Simulation summary

With SevenNet-0 (machine-learned potential), we obtain for LaAgO2 [I4_1/amd] a volume of 16.9 Å³/atom. With PBE, we obtain for In5NP3As [Cc] (Cc ordering, 42% unlike pairs) a volume of 24.6 Å³/atom. With PBE, we obtain for ordered Mg0.5Cd0.25Zn0.25O [P3m1] (P3m1 ordering, 10% unlike pairs) a volume of 13.4 Å³/atom. With r²SCAN+rVV10, we obtain for MgHg3Zn2O6 [P3m1] a volume of 14.1 Å³/atom. Calculations on LiLaH2F2 [R3m] (at 8 GPa) with PBE+D3 yield a volume of 10.8 Å³/atom. Calculations on tausonite (strontium titanate) (biaxial ε∥ = -4.5%, (001) plane) with MACE-MPA-0 (machine-learned potential) yield a volume of 11.6 Å³/atom. As measured, unstrained SrTiO3 (Pm-3m) has a volume of 11.91 Å³/atom (diffraction). Calculations on CuAg2Co [Ama2] (-2% uniaxial strain parallel to [010]) with SevenNet-l3i5 (machine-learned potential) yield a volume of 14.8 Å³/atom. With PBE, we obtain for ordered In0.5Ga0.5N [R3m] a volume of 13.9 Å³/atom. With PBEsol, we obtain for ordered Hf0.75Zr0.25O2 [P-4m2] (biaxial ε∥ = +0.75%, (100) plane) a volume of 11.0 Å³/atom. With LDA, we obtain for cadmium oxide [Fm-3m] a volume of 12.4 Å³/atom. In experiments on CdO (Fm-3m), the volume is 12.95 Å³/atom (diffraction). With PBEsol, we obtain for Mn3PtO [P-4m2] (-0.8% uniaxial strain along [110]) a volume of 11.8 Å³/atom. Calculations on SrGe2SiS5 [Cm] with PET-OMat-S (machine-learned potential) yield a volume of 22.9 Å³/atom. Calculations on Nb4Ta2C3 [Cm] with PBE yield a volume of 14.2 Å³/atom. With PBE, we obtain for niobium diarsenide [C2/m] a volume of 18.4 Å³/atom. In the lab, it shows a volume of 18.01 Å³/atom (295 K, diffraction). Calculations on Zr2NbN3 [Immm] with MACE-MPA-0 (machine-learned potential) yield a volume of 11.8 Å³/atom. With optB86b-vdW, we obtain for ordered CoNiGe0.5Si1.5 [Pm] a volume of 12.2 Å³/atom.